{"formula": "Mn2AlSi", "sg": "I4mm", "xc": "PBEsol", "atomic volume [Å3/atom]": 12.6}
{"formula": "MgVGe", "sg": "P4/nmm", "xc": "optPBE-vdW", "atomic volume [Å3/atom]": 16.9}
{"formula": "Rb₂Mg₂AsSb", "sg": "P4mm, #99", "xc": "PET-MAD-S 1.6 (machine-learned potential)", "atomic volume [Å3/atom]": 31.1}
{"formula": "Au2AgCuIn2", "sg": "P-4m2", "xc": "r2SCAN", "atomic volume [Å3/atom]": 21.0}
{"formula": "Cs₂MoF₅", "sg": "P4/mmm, #123", "case": "-0.75% biaxial strain in the (001) plane", "xc": "HSE06", "remark": "not the ground state", "atomic volume [Å3/atom]": 23.5}
{"formula": "ordered In₀.₈Al₀.₂Sb", "sg": "Imm2, #44", "xc": "r2SCAN", "atomic volume [Å3/atom]": 33.9}
{"formula": "Ta2NbRuN4", "sg": "Pmm2", "xc": "r2SCAN+SOC", "atomic volume [Å3/atom]": 10.7}
{"formula": "Pd₅SiP", "sg": "P4/mmm, #123", "xc": "LDA", "atomic volume [Å3/atom]": 14.0}
{"formula": "NaAgLiSb", "sg": "P6₃mc, #186", "case": "-0.5% biaxial strain in the (0001) plane", "xc": "HSE06", "atomic volume [Å3/atom]": 21.9}
{"formula": "Hf₂ZrSe₄Te₂", "sg": "P3m1, #156", "xc": "r2SCAN+rVV10", "atomic volume [Å3/atom]": 27.2}
{"formula": "SrO2", "sg": "Immm", "case": "-1% uniaxial strain along [100]", "xc": "r2SCAN", "atomic volume [Å3/atom]": 15.3, "observed": "unstrained SrO2 (I4/mmm): volume 13.76 Å³/atom (diffraction)"}
{"formula": "KLaO₂", "sg": "P6₃/mmc, #194", "xc": "SevenNet-0 (machine-learned potential)", "atomic volume [Å3/atom]": 19.0, "observed": "KLaO2 (R-3m): volume 18.49 Å³/atom (diffraction)"}
{"formula": "delafossite PdCoO2", "sg": "R-3m", "case": "+0.5% uniaxial strain along [0001]", "xc": "HSE06", "atomic volume [Å3/atom]": 10.2}
{"formula": "Ta₄MnCo", "sg": "I422, #97", "xc": "PET-OMat-S (machine-learned potential)", "atomic volume [Å3/atom]": 15.8}
{"formula": "Co₃NiMn₄", "sg": "Im3̄m, #229", "xc": "HSE06", "atomic volume [Å3/atom]": 12.9}
{"formula": "Pb4CdS5", "sg": "R-3m", "xc": "PET-MAD-S 1.6 (machine-learned potential)", "atomic volume [Å3/atom]": 25.3}
{"formula": "Al₄NSb₃", "sg": "I4̄2m, #121", "case": "+1.5% uniaxial strain along [110]", "xc": "r2SCAN", "atomic volume [Å3/atom]": 23.1}
{"formula": "In₄AsBi₃", "sg": "P4̄3m, #215", "xc": "SevenNet-0 (machine-learned potential)", "atomic volume [Å3/atom]": 37.6}
{"formula": "Li₂NbBiO₆", "sg": "R3̄, #148", "xc": "HSE06", "atomic volume [Å3/atom]": 11.0}
{"formula": "MgZn5S3Se3", "sg": "P3m1", "xc": "r2SCAN", "atomic volume [Å3/atom]": 21.7}
{"formula": "antiperovskite Ni₃ZnC", "xc": "r2SCAN-L", "atomic volume [Å3/atom]": 10.6}
{"formula": "ordered Ge₀.₂₅Si₀.₇₅", "sg": "R3̄, #148", "xc": "PET-OMAD-S (machine-learned potential)", "atomic volume [Å3/atom]": 18.6}
{"formula": "BaMgOPo", "sg": "P6₃mc, #186", "case": "+1% biaxial strain in the (0001) plane", "xc": "r2SCAN", "atomic volume [Å3/atom]": 28.9}
{"formula": "CuInSiGeO₆", "sg": "R3, #146", "xc": "HISS", "atomic volume [Å3/atom]": 9.2}